[B3LYP] cubic BaF2: C33 = 89.3 GPa, C44 = 24.7 GPa, C66 = 24.7 GPa; vs lab value: C44 = 25.3 GPa (293 K)
[optB86b-vdW] LaRu4P12 [Im-3, No. 204]: C33 = 302 GPa, C44 = 103 GPa, C66 = 103 GPa
[RPBE] rock-salt YS [Fm-3m]: C33 = 209 GPa, C44 = 21.9 GPa, C66 = 21.9 GPa; vs lab value: C44 = 30 GPa
[GGA-PBE] NbFeSb half-Heusler: C33 = 312 GPa, C44 = 65.8 GPa, C66 = 65.8 GPa
[r²SCAN+D4] Be4B [P4/nmm, No. 129]: C33 = 331 GPa, C44 = 185 GPa, C66 = 118 GPa
[vdW-DF3-opt2] cubic perovskite TlMnCl3 [Pm-3m]: C33 = 67.8 GPa, C44 = 18.0 GPa, C66 = 18.0 GPa
[LDA] Au: C33 = 214 GPa, C44 = 36.9 GPa, C66 = 36.9 GPa; vs lab value: C44 = 42 GPa (cubic, single crystal, 296.5 K)
[BLYP] chalcopyrite ZnGeP2 [I-42d]: C33 = 106 GPa, C44 = 58.2 GPa, C66 = 56.9 GPa
[optB86b-vdW] BN [F-43m]: C33 = 780 GPa, C44 = 446 GPa, C66 = 446 GPa; vs lab value: C44 = 480 GPa (cubic)
[PBE0] Ti2CS MAX phase: C33 = 399 GPa, C44 = 175 GPa, C66 = 112 GPa
[vdW-DF-cx] chalcopyrite CdSnAs2: C33 = 71.3 GPa, C44 = 31.5 GPa, C66 = 31.4 GPa
[rVV10] PbF2 [Fm-3m, No. 225]: C33 = 107 GPa, C44 = 21.0 GPa, C66 = 21.0 GPa; vs lab value: C44 = 24.54 GPa (cubic, single crystal, 300 K)